{"compound": "zinc-blende Si₀.₅Ge₀.₅", "system": "+2.4% biaxial strain parallel to (110)", "method": "PET-MAD-S 1.6 (machine-learned potential)", "remark": "without LO-TO splitting", "highest optical phonon frequency at Γ [cm-1]": 403, "expt.": "Si0.5Ge0.5 (diamond-type random alloy, Fd-3m): highest zone-centre phonon = 490 cm⁻¹ (film, 300 K, Raman scattering)"}
{"compound": "CaZnSi2N4", "space_group": "I-4", "method": "r²SCAN", "remark": "without LO-TO splitting", "highest optical phonon frequency at Γ [cm-1]": 912}
{"compound": "BeLi₂SiTe₄", "space_group": "I4̄", "method": "PET-OMat-S (machine-learned potential)", "remark": "without LO-TO splitting", "highest optical phonon frequency at Γ [cm-1]": 439}
{"compound": "Pt2B", "space_group": "P63/mmc", "method": "GGA-PBEsol", "remark": "without LO-TO splitting", "highest optical phonon frequency at Γ [cm-1]": 548}
{"compound": "Na2PbGeCl6", "space_group": "R3", "method": "r²SCAN", "remark": "without LO-TO splitting", "highest optical phonon frequency at Γ [cm-1]": 267}
{"compound": "NbVFe", "space_group": "Imma", "method": "HSE06", "remark": "without LO-TO splitting", "highest optical phonon frequency at Γ [cm-1]": 418}
{"compound": "BaSrCu₃O₅", "space_group": "Amm2", "method": "r²SCAN", "remark": "without LO-TO splitting", "highest optical phonon frequency at Γ [cm-1]": 602}
{"compound": "ZrS₃", "space_group": "P2₁/m", "system": "uniaxially strained by +2.25% along [100], zero transverse strain", "method": "MACE-MPA-0+D3(BJ) (machine-learned potential)", "remark": "without LO-TO splitting", "highest optical phonon frequency at Γ [cm-1]": 494, "expt.": "unstrained ZrS3 (P21/m): highest zone-centre phonon = 530 cm⁻¹ (298 K, Ag mode, Raman)"}